When TaPd7 (space group Fm-3m, No. 225) is calculated with PBEsol, the ΔEf is -0.27 eV/atom.

We ran HSE06 on Sn2Cd3S3Se2 (space group Imm2, No. 44) and found that its crystal density is 4.549 g/cm^3, its mean NN distance is 2.648 Å, its a-axis lattice constant is 4.325 Å, its lattice constant b is 4.399 Å, its c is 31.80 Å and its avg. NN distance at the Sn site (4 neighbors) is 2.821 Å.

When Ca2Hf7O16 (space group R-3) is calculated with r2SCAN, the a-axis lattice constant is 6.304 Å, the c is 26.29 Å, the crystal density is 8.733 g/cm^3 and the mean NN distance is 2.086 Å. Experimentally, it has a = 6.329, c = 26.396 Å (powder, X-ray diffraction) and a density of 8.346 g/cm³ (powder).

We ran B1WC on Sr2CrTaO6 (space group P4/mbm) (spins ferromagnetic) and found that its highest spin moment of any atom is 2.742 Bohr magnetons.

We ran PBEsol on double perovskite Cs2KBiBr6 (remark: doubtful) and found that its reciprocal of the direction-averaged inverse hole effective mass is 1.645 mₑ.

We ran PBEsol on VMoP2 (space group P63/mmc) (on the lattice of MnMoP2) and found that its C33 is 506.8 GPa, its C44 is 250.6 GPa, its Voigt-Reuss-Hill Poisson ratio ν_VRH is 0.258, its polycrystalline P-wave velocity is 8.119 km/s, its transverse sound velocity vt of the polycrystalline aggregate is 4.635 km/s and its Debye temperature from elastic constants is 650.9 K.

When K3SiF7 (space group P4/mbm, No. 127) is calculated with r2SCAN, the a-axis lattice constant is 7.610 Å, the c is 5.521 Å, the crystal density is 2.892 g/cm^3 and the mean NN distance is 2.059 Å. When it is measured, a = 7.74, c = 5.564 Å (K3SiF7 type).

We ran rVV10 on Zr3TaSe8 (space group R-3m, No. 166) and found that its cell volume per atom is 25.7 Å³/atom.

We ran SCAN on ordered Ta0.5Nb0.5N (space group Imm2, No. 44) (biaxially strained by -2% in the (001) plane) and found that its reciprocal of the direction-averaged inverse hole effective mass is 0.752 mₑ.

We ran MACE-MPA-0 (machine-learned potential) on PtIr2Ge4 (space group R-3m, No. 166) and found that its Voigt–Reuss–Hill shear modulus is 38.05 GPa, its VRH-averaged elastic modulus E is 105.3 GPa, its C11 is 169.6 GPa, its C12 is 130.6 GPa, its C13 is 121.7 GPa and its C33 is 322.2 GPa.

When Cd2SiGeP3Sb (space group P1) is calculated with HSE06, the calculated E_gap is 1.39 eV.

When NbN (space group I41md) is calculated with rev-vdW-DF2, the Voigt–Reuss–Hill shear modulus is 233.3 GPa, the VRH-averaged elastic modulus E is 562.9 GPa, the C11 is 693.0 GPa, the C12 is 148.4 GPa and the C13 is 145.2 GPa. When NbN (hexagonal epsilon, P63/mmc) is measured, the shear modulus is 201 GPa (ceramic, 300 K, ultrasonic measurements) and the Young's modulus is 510 GPa (ceramic, 300 K, ultrasonic measurements).

When In3GaAl4SbAs7 (space group Pm) (+3.6% biaxial strain in the (100) plane) is calculated with r2SCAN0, the calculated smallest direct gap is 1.445 eV.

When MgRhCuZn (space group Pmmm, No. 47) is calculated with optPBE-vdW, the density of states within about 0.2 eV of the Fermi energy is 0.281 states/eV per atom and the mean carrier speed at the Fermi energy is 6.481 10⁵ m/s.

We ran r2SCAN on Ti3Cr2 (space group I4/mmm, No. 139) and found that its crystal density is 5.607 g/cm^3, its mean NN distance is 2.558 Å, its a-axis lattice constant is 3.065 Å, its c is 15.61 Å and its mean first-shell distance ⟨R⟩ for the Ti site is 2.848 Å.

We ran PBEsol on ordered FeCo2In0.75Ga0.25 (space group Pm-3m, No. 221) and found that its cell volume per atom is 12.3 Å³/atom.

We ran r2SCAN on Zn2Ga3AlO8 (space group R-3m) (+5.4% shear strain between [1-100] and [0001]) and found that its electron effective mass m* is 0.28 mₑ.

We ran DD-r2SCANH on PbHfN2O8 (space group P-3, No. 147) and found that its calculated E_gap is 6.41 eV.

We ran HSE06 on RhAu4 (space group Immm, No. 71) (remark: doubtful: it includes the strain energy of another functional's geometry) and found that its ΔEf is 0.12 eV/atom.

When Co3AuIn5Sn3 (space group Cm, No. 8) is calculated with r2SCAN, the avg. NN distance at the Co site (8 neighbors) is 2.672 Å.

When Cs2RbNbOF5 (space group I4mm, No. 107) is calculated with SevenNet-0 (machine-learned potential), the C11 is 38.41 GPa, the C12 is 28.48 GPa, the C13 is 11.81 GPa, the C33 is 51.55 GPa and the C44 is -4.02 GPa.

When VSn2PtS8 (space group P2/m) is calculated with vdW-DF-cx, the total magnetic moment per atom is 0.09 μ_B/atom.

When TaW8 (space group I4/mmm, No. 139) is calculated with EAM (force field), the lowest optical phonon frequency at Γ (imaginary shown as negative) is 106.6 1/cm.

When ScBi3Sb2Te9 (space group P3m1, No. 156) (uniaxial [11-20] strain of +0.5%) is calculated with HSE06+D3, the mean ε_trans is -0.150 %.

When Hf2Nb2Si3 (space group C2/m) is calculated with r2SCAN, the density of states within about 0.2 eV of the Fermi energy is 0.334 states/eV per atom.

When CsPbBr3 (space group P4/mbm, No. 127) (uniaxial [001] strain of -1%) is calculated with LDA, the reciprocal of the direction-averaged inverse hole effective mass is 0.218 mₑ. In the lab, unstrained CsPbBr3 (Pnma) shows a hole mass of 0.24 m_e (single crystal, angle-resolved photoelectron spectroscopy).

When C7H8N4S (space group P21) (at 1 GPa) is calculated with TM, the reciprocal of the direction-averaged inverse hole effective mass is 3.631 mₑ.

We ran PET-OMAD-S (machine-learned potential) on ScPt5Pb2 (space group I4/mmm, No. 139) and found that its bulk modulus K is 66 GPa.

We ran HISS on C4H12I4N2 (space group P-1, No. 2) and found that its calculated E_gap is 3.16 eV.

We ran PET-OMat-S (machine-learned potential) on RbCrTe2 (space group C2/c, No. 15) and found that its Debye temperature from elastic constants is 93.43 K.

When Ta2AgO6 (space group P-1, No. 2) is calculated with PBEsol, the crystal density is 7.916 g/cm^3, the mean NN distance is 1.904 Å, the a-axis lattice constant is 3.856 Å, the lattice constant b is 5.287 Å, the c is 6.670 Å and the avg. NN distance at the Ta site (5 neighbors) is 1.971 Å.

We ran r2SCAN on Rb2TiWN4 (space group I-4) (on the lattice of K2TiWN4) and found that its mean NN distance is 2.120 Å and its avg. NN distance at the Rb site (4 neighbors) is 2.926 Å.